crystal & symmetry & case & theory & remark & result & experimental value \\
\hline
Co8 Ir1 Ni1 & P3m1, no. 156 & - & SevenNet-0 (machine-learned potential) & - & formation energy from the elements 0.04 eV atom⁻¹ & - \\
Be2 Hg1 Se3 Te1 Zn1 & Cm, no. 8 & (001) biaxial strain, ε = +1.6% & DFT-PBEsol & - & volume per atom 22.8 Å3/atom & - \\
Mo2 Se3 Te5 W2 & P3m1, no. 156 & - & HSEsol & - & calculated VBM–CBM gap 0.99 eV & - \\
Mg4 S1 Sn2 Te5 & P3m1, no. 156 & - & PET-MAD-S 1.6 (machine-learned potential) & - & formation energy from the elements -0.78 eV atom⁻¹ & - \\
CH6F6N3As & R-3m, no. 166 & under 3 GPa pressure & B3LYP & - & calculated VBM–CBM gap 5.06 eV & - \\
BaLuCuFeO5 & P4mm & - & DFT (LDA) & not the ground state & formation energy from the elements -2.36 eV atom⁻¹ & - \\
Bi2 Nb1 O6 Sr1 & R3, no. 146 & - & DFT-r2SCAN & - & density of electronic states g(E) within roughly 0.2 eV on either side of the Fermi level 0.250 states/eV per atom & - \\
BeSe2 & Pnnm & at 2 GPa & DFT-HSE06 & - & calculated min. direct gap 1.288 eV & - \\
calcium orthostannate (Ca2SnO4) & Pbam, no. 55 & (100) biaxial strain, ε = +3% & DFT-PBEsol & - & volume per atom 13.5 Å3/atom & unstrained Ca2SnO4 (Pbam): volume 13.02 Å³/atom (diffraction) \\
Ca1 Ga4 Mg1 & P6/mmm, no. 191 & fixed SrMgGa4 cell & DFT-r2SCAN & - & density of electronic states g(E) within roughly 0.2 eV on either side of the Fermi level 0.383 states/eV per atom & - \\
Ag3AlS4 & I-42m & on the lattice of Cu3AlS4 & DFT-r2SCAN & - & density of electronic states g(E) within roughly 0.2 eV on either side of the Fermi level 0.578 states/eV per atom & - \\
Ag3POSe3 & Cm & - & DFT-r2SCAN & - & average distance from the Ag site to its first coordination shell 2.675 Å & - \\